RPBE gives wulfenite (PbMoO4) [I41/a, #88] a calculated smallest valence-to-conduction band separation at the same k-point of 3.11 eV.
BLYP gives LuAg2 [I4/mmm, #139] a heat of formation of -0.35 eV/atom.
revTPSS predicts that RbInS2 [C2/c] has a cell parameter a of 11.206 angstrom, a b of 11.206 angstrom, a c of 15.786 angstrom and a unit cell parameter beta of 100.24 degrees. When it is measured, a = 11.065, b = 11.064, c = 15.58 Å (single crystal, 153 K, single-crystal X-ray diffraction, on the paper's own axes).
HSEsol gives NiSO4 [Cmcm, #63] a cell parameter a of 5.113 angstrom, a b of 7.806 angstrom and a c of 6.265 angstrom. Experimentally, it has a = 5.155, b = 7.842, c = 6.338 Å (diffraction, on the paper's own axes).
OFR2 gives B1 HoN a V/N of 14.1 Å³/atom. Experiment gives it a volume of 14.47 Å³/atom (diffraction).
HSEsol gives cubic NiO an elastic stiffness coefficient c33 of 435 GPa, an elastic stiffness coefficient c44 of 93.1 GPa and an elastic stiffness coefficient c66 of 93.1 GPa. In the lab, it shows a C44 of 105 GPa (NaCl-type, 296 K).
G0W0 from PBE predicts that zinc-blende CdTe [F-43m, #216] (after r2SCAN+rVV10 structural relaxation) has a calculated smallest valence-to-conduction band separation at the same k-point of 1.48 eV. Experiment gives it a band gap of 1.5 eV (bulk).
B3LYP gives honeycomb Li2IrO3 a G_iso of 62.5 GPa, an E (polycrystalline average) of 161 GPa, an isotropic transverse contraction ratio of 0.286, an elastic stiffness coefficient c11 of 307 GPa, an elastic stiffness coefficient c12 of 108 GPa and an elastic stiffness coefficient c13 of 50.0 GPa.
HSEsol gives half-Heusler MnNiSb a V/N of 16.8 Å³/atom. Measurements on it find a volume of 17.29 Å³/atom (diffraction).
SCAN gives KIn(TeO3)2 [Pnma, #62] a calculated E_gap of 3.22 eV.
DFT-PBEsol predicts that huanzalaite (MgWO4) has a heat of formation of -2.49 eV/atom. Experiment gives it a formation enthalpy of -2.621 eV/atom (298 K, Kubaschewski's thermochemical tables).
PET-MAD (a learned potential that was trained on r²SCAN), at its own relaxed structure and not DFT's gives RhGa3 [P42/mnm, #136] a heat of formation of -0.43 eV/atom. Experiment gives it a formation enthalpy of -179.6 kJ/mol (powder, high-temperature direct synthesis calorimetry).
SCAN gives CaPtO3 [Cmcm] a V/N of 11.3 Å³/atom. Experiment gives CaPtO3 (Cmcm) a volume of 11.40 Å³/atom (diffraction).
revPBE predicts that K4Nb6O17 [Pna21, #33] (remark: without LO-TO splitting) has a top zone-centre optical mode of 875 1/cm.
LAK gives Ga2Sn2S5 [Pna21, #33] a cell parameter a of 12.840 angstrom, a b of 6.440 angstrom and a c of 11.185 angstrom. When it is measured, a = 12.41, b = 6.22, c = 10.88 Å (diffraction, on the paper's own axes).
PBE+D3 gives β-NiAl a V/N of 11.7 Å³/atom. As measured, NiAl (Pm-3m) has a volume of 11.96 Å³/atom (diffraction).
MS2 predicts that ThOSe [P4/nmm, #129] has a heat of formation of -2.99 eV/atom.
LAK gives 1T-ZrS2 [P-3m1, #164] (remark: without LO-TO splitting) a top zone-centre optical mode of 322 1/cm. As measured, it has a highest zone-centre phonon of 332.7 cm⁻¹ (1T trigonal (phase I), powder, Raman scattering).
revPBE+D3 gives Na2ZnSn2S6 [Fdd2] a calculated smallest valence-to-conduction band separation at the same k-point of 1.83 eV. As measured, it has a band gap of 2.71 eV (orthorhombic).
r²SCAN+D3 gives LuNi2B2C [I4/mmm, #139] an elastic stiffness coefficient c33 of 343 GPa, an elastic stiffness coefficient c44 of 63.1 GPa and an elastic stiffness coefficient c66 of 162 GPa. Experiment gives it a C33 of 306.8 GPa (77 K, ultrasonic phase method), a C44 of 59.7 GPa (77 K, ultrasonic phase method) and a C66 of 157.1 GPa (77 K, ultrasonic phase method).
DFT-HSE06 predicts that α-SnO has a V/N of 18.3 Å³/atom. In experiments on it, the volume is 17.48 Å³/atom (diffraction).
DFT-r2SCAN gives HgCl [I4/mmm, #139] a heat of formation of -0.71 eV/atom. When it is measured, the formation enthalpy is -265 kJ/mol for Hg2Cl2 (298 K).
PBE+U predicts that beta-Bi2Mo2O9 has an ε_inf of 5.17.
SCAN predicts that kyawthuite (BiSbO4) has a heat of formation of -1.40 eV/atom.